With PBEsol + Boltzmann transport, we obtain for α-Ti (remark: the lattice has imaginary phonons at 295 K in one or more functionals; the mean free path is too short for Boltzmann transport to be reliable) an electrical resistivity due to phonon scattering at 295 K, current along a of 49.0 micro-ohm cm, an electrical resistivity due to phonon scattering at 295 K, current along c of 47.0 micro-ohm cm and a directionally averaged electron-phonon resistivity at 295 K of 48.3 micro-ohm cm.
Calculations on a Ga atom (neighbours O at 1.85, 1.87, 1.92 and 1.97 Å; nearest metal Ga at 2.92 Å; 2.21 Å from the defect) at an O vacancy (charge +1; the missing O was bonded to 3 Ga; nearest metals Ga at 1.6 Å, Ga at 1.9 Å, Ga at 2.2 Å, Zn at 3.4 Å and Ga at 3.5 Å) in amorphous Ga-Zn oxide (Ga:Zn = 2:1) with LAK on r²SCAN geometries (remark: a learned potential made the glass; this form is never the stable one in HSE06) yield a site-projected s spin magnetisation (PAW sphere) of 0.000 electrons, an on-site p spin magnetisation within the PAW radius of 0.005 electrons and a nd↑ − nd↓ in the atom's PAW sphere of 0.006 electrons.
With r²SCAN+rVV10, we obtain for the Rh monomer at an A step (square microfacet) on Ir(111) an adatom energy at the step bottom relative to the terrace of -1.493 eV.
Calculations on the dissociation step C2(a) → 2 C(a) on NbSi2(10-12) with an outermost Si layer with harmonic transition-state theory on RPBE//rev-vdW-DF2 (remark: the saddle has no imaginary mode on a rigid slab) yield a lg(k_fwd/s⁻¹) at 200 °C of -2.7, a lg(k_fwd/s⁻¹) at 300 °C of 0.0, a lg(k_fwd/s⁻¹) at 400 °C of 1.9 and a log10(k_rev/s⁻¹) at 300 °C, per site at unit coverages of 3.7.
Calculations on an isolated pair of neutral La and Hf atoms (lowest electronic state found, spin-unrestricted) with scalar-relativistic LDA (remark: unlike r2SCAN's) yield a number of spin-up minus spin-down electrons with the atoms 0.7 Å apart of 3.
Experimentally, TiPdGe (Pnma) has a = 6.371, b = 3.857, c = 7.537 Å (X-ray diffraction, on the paper's own axes). With r2SCAN meta-GGA, we obtain for TiPdGe [Pnma] (axes b < a < c) an a-axis length of 6.393 Å, a length of lattice vector b of 3.845 Å and a cell parameter along the c axis of 7.550 Å.
With HSE06 on r²SCAN geometries, we obtain for an O atom (bonded to 1 In, 1 Ga and 2 Zn; 3.23 Å from the defect) at interstitial H (charge -1; as H on metal; nearest metals Ga at 1.6 Å, Zn at 1.8 Å, Zn at 2.9 Å, Ga at 3.1 Å and Zn at 3.5 Å) in InGaZnO4 in the amorphous phase (remark: such values missed their lab check; a learned potential made the glass; usually not the lowest form at this charge; includes a lasting rearrangement of the glass) an oxygen-17 quadrupolar coupling C_Q of -3.07 MHz.
Calculations on the reaction Rh(cyclo[C(CH2)CHCHCHCH])* → Rh* + cyclo[C(CH2)CHCHCHCH]* on Rh(111) with harmonic transition-state theory on RPBE//rev-vdW-DF2 (remark: the saddle has no imaginary mode on a rigid slab) yield a lg(k_fwd/s⁻¹) at 200 °C of 8.0, a lg(k_fwd/s⁻¹) at 300 °C of 8.9, a lg(k_fwd/s⁻¹) at 400 °C of 9.5 and a log10(k_rev/s⁻¹) at 300 °C, per site at unit coverages of 8.9.
With harmonic transition-state theory on rev-vdW-DF2, we obtain for the dissociation of MoO(H2O)(NH)* into MoO(NH)* and H2O* on Mo/N-terminated β-Mo2N(001) (remark: this method missed its lab check on barriers) a lg(k_fwd/s⁻¹) at 200 °C of 7.1, a lg(k_fwd/s⁻¹) at 300 °C of 8.2, a lg(k_fwd/s⁻¹) at 400 °C of 9.0 and a log10(k_rev/s⁻¹) at 300 °C, per site at unit coverages of 7.4.
With PBE0-D3(BJ)//ωB97X-D3(BJ), we obtain for dissociative electron ionisation of an isolated AuF3 molecule into AuF2⁺, atomic fluorine and 2 outgoing electrons (remark: not checked against measurements) a thermodynamic threshold energy at 0 K of 13.60 eV.
Calculations on the reaction MoO2Br* + H2 → MoHO2* + HBr on SiOCH modeled as methylated amorphous SiO2 with 2.8 Si-CH3 and 1.4 OH groups per nm², following O-H* + MoO2Br2 → O-MoO2Br* + HBr (at a gas pressure of 10 Pa, in a 1.45 nm² simulation cell) with transition-state theory on r²SCAN+rVV10 (remark: not checked against measurements; one patch of a glass that a learned potential made; the slab may have a lower form) yield an Arrhenius activation energy of the reaction from the adsorbed state at 250 °C of 1.42 eV, a base-10 logarithm of the Arrhenius A factor for reaction from the adsorbed precursor state in s⁻¹ at 250 °C of 9.8, a log10[k(250 °C)/s⁻¹] for the adsorbed precursor state reacting of -3.9, a log10 of the back-reaction rate constant in s⁻¹ at 250 °C of 10.2, an Arrhenius activation energy of the gaseous product's desorption step, 250 °C of 0.24 eV and a log10 A (s⁻¹) for desorption of the gaseous product at 250 °C of 14.5.
Calculations on B at a vacancy trap on the Si sublattice of cubic ruthenium silicide (RuSi) [Pm-3m] with RPBE on rescaled r²SCAN geometries (remark: not checked against measurements) yield a base-10 logarithm of the number of vacancies per host atom needed to bind half of the boron atoms at 100 °C of -19.2, a base-10 logarithm of the number of vacancies per host atom needed to bind half of the boron atoms at 400 °C of -11.1 and a base-10 logarithm of the number of vacancies per host atom needed to bind half of the boron atoms at 800 °C of -7.3.
With r²SCAN+rVV10, we obtain for the reaction Ga(C2H5)3(g) → Ga(C2H5)2* + C2H5* (dissociative adsorption) at two neighbouring rebonded atoms at a step's foot (bare Si and bare Si) on otherwise H-covered Si(001)-2×1 with rebonded SB steps (4.73 nm² cell) a length of the newly formed Ga-Si bond in the product of 2.40 Å and a length of the newly formed C-Si bond in the product of 1.90 Å.
Calculations on H3PO4 attack on Si(OH)3-CH2SiH3 (a cluster representing SiC or SiCO) in water leading to Si–C cleavage (dissociative mechanism, 3 additional explicit waters, etchant concentration 1 mol/L) with ωB97M-V/C-PCM//B3LYP-D4 (remark: this method missed its lab check) yield a Gibbs free energy of the reactant complex relative to the separated reactants at 25 °C of 25.4 kJ mol⁻¹, a Gibbs energy at 25 °C of intermediate 1 (bond not yet cleaved) with respect to the infinitely separated reactants of 145.9 kJ mol⁻¹, a G(INT2) − G(separated reactants) at 25 °C (bond cleaved, no new bond in its place) of 124.2 kJ mol⁻¹, a Gibbs energy of the third intermediate relative to the separated reactants (with the bond broken and nothing in its place, 25 °C) of 125.4 kJ/mol, a ΔG(TS4) vs. separated reactants (Si-O formation, 25 °C) of 129.4 kJ mol⁻¹ and a Gibbs energy ΔG of the post-reactive complex relative to the reactants at infinite separation (25 °C) of -67.4 kJ mol⁻¹.
Calculations on a parallel bilayer of H-MoTe2 midway between AbA BcB and AbA CaC stacking (registry given bottom first, anions in caps) with optB86b-vdW (remark: not checked against measurements; sensitive to the choice of valence shells) yield an energy difference ΔE with respect to the AbA BcB stacking order of 22.09 meV per unit cell and a van der Waals gap (distance between facing atomic planes) of 3.596 Å.
Calculations on a short-circuited Mo(110)/Hf0.5Zr0.5O2(001)/Mo(110) capacitor with a polar Pca2_1 film (8 cation planes thick, ordered alloy, bcc Mo strained to fit the film, abrupt single-domain model, polarization counted from cubic fluorite, with 1/2 O removed for each outermost cation at its top interface, polarized away from the top interface) with PBEsol on r²SCAN+rVV10 geometries (remark: not checked against measurements) yield an out-of-plane electric field in the film (negative when opposite to the polarization) of -0.2 MV/cm.